Calculated properties

With r²SCAN, we obtain for hexagonal Pd₂SbPo [P6̄m2, #187] a computed band-gap energy of 0.00 eV.
Calculations on orthorhombic MgCdGeSe₄ [Imma, #74] with r²SCAN yield a computed band-gap energy of 0.00 eV.
Calculations on tetragonal Tl₂SrF₄ [I4/mmm, #139] with HSE06 yield a computed band-gap energy of 4.80 eV.
With HSE06, we obtain for orthorhombic RbCdScTe₃ [Cmcm, #63] a computed band-gap energy of 1.85 eV.
With HSE06, we obtain for monoclinic TlCuBe₂Te₄ [Pc, #7] a computed band-gap energy of 0.81 eV.
Calculations on Sr2AlSbO6 [I4/mmm] with an optimally tuned hybrid with spin-orbit coupling yield a computed band-gap energy of 5.00 eV.
Calculations on rhombohedral AgBiGe₃Te₅ [R3m, #160] with HSE06 yield a computed band-gap energy of 0.65 eV.
Calculations on orthorhombic Li₂ZnGeS₄ [Pmn2₁, #31] with G0W0 with spin-orbit coupling yield a computed band-gap energy of 4.08 eV. As measured, Li2ZnGeS4 (β, monoclinic, Pc) has a band gap of 3.49 eV.
Calculations on tetragonal ordered MgSn₀.₅Si₀.₅P₂ [I4̄, #82] with r²SCAN yield a computed band-gap energy of 1.97 eV.
With HSE06, we obtain for tetragonal Sr₂ScO₃F [I4mm, #107] a computed band-gap energy of 5.22 eV. Measurements on Sr2ScO3F (K2MgF4-type layered perovskite, I4/mmm) find a band gap of 5.38 eV (powder, diffuse reflectance spectroscopy).
With HSE06, we obtain for Sr2(SeO3)(TeO3) [P21/m] a computed band-gap energy of 4.02 eV.
Calculations on monoclinic zirconium(IV) chloride [P2/c, #13] with HSE06+D3 yield a computed band-gap energy of 4.85 eV.